compound  space group  system  functional  mean atomic volume [A^3/atom]  experiment
GaAgS2  R-3m, rhombohedral  -  MACE-MPA-0+D3(BJ) (machine-learned potential)  20.0  GaAgS2 (I-42d): volume = 21.15 Å³/atom (diffraction)
wurtzite MgTe  P63mc  -3% uniaxial strain along [11-20]  MS0  33.6  unstrained MgTe (P63mc): volume = 33.00 Å³/atom (diffraction)
PtV5Nb3  Imm2, orthorhombic  -  r2SCAN  15.1  -
PdTe2  P-3m1  +1.5% biaxial strain in the (10-10) plane  LDA  23.9  unstrained PdTe2 (P-3m1): volume = 23.90 Å³/atom (113 K, diffraction)